DFT results

optB88-vdW run on zincblende boron monophosphide finished: hole effective mass m_h* harmonically averaged over directions = 0.294 m₀
EAM (force field) run on hcp elemental magnesium, (0001) in-plane biaxial strain of +1.5%, no out-of-plane cell relaxation (remark: without LO-TO splitting) finished: highest Γ-point phonon frequency = 244 1/cm; vs lab value: unstrained Mg (hcp, P63/mmc): highest zone-centre phonon = 7.23 THz (290 K, Γ3+ mode, from force-constant fit to measured phonon data)
optB88-vdW run on Ca₂PI in R3̄m, rhombohedral, at 2 GPa finished: cell volume per atom = 27.9 Å3/atom; vs lab value: Ca2PI (R-3m) at ambient pressure: volume = 29.75 Å³/atom (diffraction)
PBEsol run on WNbCSi in Pmm2, orthorhombic finished: enthalpy of formation = -0.11 eV per atom